Benchmark for SiO2 (P42/mnm)

Lattice thermal conductivity at 300 K. Experiment gives 80 W/(m K) (thermal conductivity, single crystal, 295 K, time-domain thermoreflectance). Calculations give 74.59 W/(m K) with Boltzmann equation in PET-MAD, on a structure that the potential relaxed and DFT didn't, by the Boltzmann equation in a learned potential.